First-principles data

With LAK, we obtain for neutral V_Se in YSeH in #187 (pure-element reservoirs, 24-atom supercell) (remark: doubtful: it includes the strain energy of another functional's geometry) a formation energy E_f of 4.02 eV.
Calculations on NbWS4 in Cm with PBE+D3(BJ) yield an E_f of -1.06 eV atom⁻¹.
Calculations on a (11-20)-oriented surface of indium gallium antimonide InGaSb2 in #156 (slab thickness = 4.5 Å) with PBEsol yield an E_vac − E_CBM of 3.78 eV.
Calculations on the (11-20) surface of AlB2-type LuB2 in P6/mmm (9.6 Å film) with r2SCAN (remark: doubtful) yield a density of electronic states g(E) within roughly 0.2 eV on either side of the Fermi level of 0.385 states/eV per atom.
Experiment gives MgZn3Te4 (alloy, F-43m) a band gap of 2.4 eV (UV-vis-NIR transmittance). Calculations on MgZn3Te4 in P-43m with HSE06 yield a computed largest eigenvalue gap in the neighborhood of the Fermi level of 2.129 eV and a computed HOMO-LUMO energy gap ΔE_HL of 2.129 eV.
Calculations on an ultrathin sheet of Mo2S3Se in #6 (number of layers: 2) with LDA+SOC (remark: doubtful) yield an E_vac − E_CBM of 4.24 eV.
With LAK, we obtain for a (001)-oriented surface of tetragonal γ-lithium aluminate (slab thickness = 9.4 Å) (remark: doubtful: it includes the strain energy of another functional's geometry) a surface energy of 1.88 J m-2.
In experiments on Ni2Si (anti-PbCl2 type, low-temperature form, Pnma), the formation enthalpy is -0.455 eV/atom (298 K). With PBE, we obtain for dinickel silicide (Ni2Si) in #225 an E_f of -0.40 eV atom⁻¹.
With PBEsol, we obtain for Pb3CdSe2Te2 in #166 a cell parameter a of 4.368 Å and a lattice constant c of 42.45 Å.
As measured, bulk HfN (Fm-3m) has a band gap of 0 eV (a metal, no gap). With PBE+rVV10L, we obtain for a (001)-oriented surface of B1 hafnium nitride (slab thickness = 6.8 Å) a computed band-gap energy of 0.00 eV.
Calculations on an ultrathin sheet of 2H-gallium(II) sulfide (number of layers: 3) with r2SCAN yield an E_vac − E_CBM of 3.90 eV.
With SevenNet-0 (machine-learned potential), we obtain for Sc2TaNbO8 in C2 an E_f of -3.09 eV atom⁻¹.